crystal & symmetry & system & functional & remark & result & measured \\
\hline
SnSiC$_2$ & P3m1 & neutral Sn antisite on the Si site (site 3 of 3), 36-atom cell, from the pure elements & MS2 & doubtful: it includes the strain energy of another functional's geometry & formation energy 1.34 eV & - \\
CdI2-type PtSe$_2$ & - & 2D sheet, 4 layers & DFT (LDA) & - & E$_{vac}$ − E$_F$ 5.00 eV & - \\
Lu3AlO6 & R-3 & - & DFT-PBEsol & - & hole eff. mass (directional harmonic avg.) 1.983 m_0; Voigt–Reuss–Hill shear modulus 76.63 GPa; E$_{VRH}$ 200.2 GPa; elastic stiffness c11 300.6 GPa; elastic stiffness c12 107.3 GPa; elastic stiffness c13 128.0 GPa & - \\
chalcopyrite CuTlSe$_2$ & - & (110) facet, 4.1 Å film & HSEsol & - & valence band maximum below the vacuum level 5.43 eV & - \\
In4AlGaPAs5 & Cm & - & SevenNet-l3i5 (machine-learned potential) & - & bulk modulus 55 GPa & - \\
TiNbAl$_6$ & Cmmm & - & AM05 & - & electronic density of states near the Fermi level (within about 0.4 eV) 0.320 states/eV per atom & - \\
cubic SrTiO$_3$ & - & - & PW91 & - & mean atomic volume 12.2 Å3/atom & volume 11.91 Å³/atom (diffraction) \\
WMoSe$_4$ & Pmmn & 2D sheet, 1 layer & DFT (LDA) & - & electron affinity χ 3.96 eV & - \\
SbVSe$_4$ & P2/m & - & PBE+D3(BJ) & - & ΔE$_f$ -0.39 eV/atom & - \\
GeSi$_5$N$_8$ & Pm & neutral vacant N site (site 8 of 8), 28-atom cell & optB88-vdW & doubtful: the k-mesh, or the interpolation on it, may be too coarse & net μ$_{spin}$ per cell 0.457 μ_B & - \\
TiW2 & Fmmm & (100) surface, 4.7 Å film & DFT-PBEsol & - & mean nearest-neighbor separation 2.547 Å; film thickness (nucleus to nucleus) 3.072 Å; shortest nearest-neighbor distance 2.509 Å & - \\
YSc4N5 & C2/m & neutral Sc vacancy (site 2 of 2), 30-atom cell, from the pure elements & PET-OMat-S+D3(BJ) (machine-learned potential) & - & formation energy 9.50 eV & - \\
Ga$_4$SbAs$_3$ & P-43m & neutral As antisite on the Sb site, 32-atom cell & DFT-PBE & - & average outward movement of the atoms coordinating the defect site -0.121 Å; max. displacement of host atoms 0.121 Å & - \\
CaCu$_2$Si$_2$ & I4/mmm & (100) facet, 4.1 Å film & DFT (LDA) & - & electronic density of states near the Fermi level (within about 0.2 eV) 0.595 states/eV per atom & - \\
CrAu$_4$ & I4/m & (110) facet, 13.9 Å film & DFT-r2SCAN & - & net magnetic moment μ 0.84 μB/atom & - \\
ScGe$_2$SbTe$_5$ & P3m1 & Cl atom occupying a Te lattice site (next to 6 Ge), 5% Cl & DFT (LDA) & doubtful & net μ$_{spin}$ per cell 0.001 μ_B; maximum site-projected spin moment 0.000 μ_B & - \\
NaZnAs & P4/nmm & Pb atom occupying a Zn lattice site, 1 in 8 & DFT-PBE & doubtful: it includes the strain energy of another functional's geometry & energy of substitution 1.77 eV & - \\
rhombohedral Sb$_2$Se$_3$ & - & 2D sheet, 3 layers & PBE+D3 & - & electron affinity χ 4.86 eV & Sb2Se3 (Pnma): electron affinity 4.15 eV \\
InP & - & - & PET-OMat-S (machine-learned potential) & - & polycrystalline longitudinal sound velocity 4.660 km s⁻¹; speed of sound (shear waves, polycrystal) 2.593 km s⁻¹; θ$_D$ from elastic constants 288.5 K & longitudinal speed of sound 5.13 km/s (zincblende, 300 K), transverse speed of sound 3.1 km/s, Debye temperature 412 K (sphalerite, 140 K, calorimetric, from heat capacity at the stated temperature) \\
Li$_2$O & Fm-3m & (111) facet, 8.0 Å film & DFT-PBEsol & - & electron affinity χ 1.02 eV & - \\
CaTi$_2$O$_5$ & Pmmn & (010) facet, 11.8 Å film & DFT-PBE & - & electron affinity χ 3.79 eV & - \\
Ru$_5$Ni & Pmn2$_1$ & (100) facet, 5.4 Å film & r2SCAN+rVV10 & - & E$_{vac}$ − E$_F$ 4.60 eV & - \\
K$_3$NaTeSO$_8$ & P3m1 & - & MACE-MPA-0 (machine-learned potential) & - & ΔE$_f$ -1.76 eV/atom & - \\
zincblende CdS & - & - & HSE06@PBE & - & computed maximum gap around the Fermi energy 2.018 eV; computed HOMO-LUMO gap 2.018 eV & band gap 2.4 eV (zincblende, 300 K, direct) \\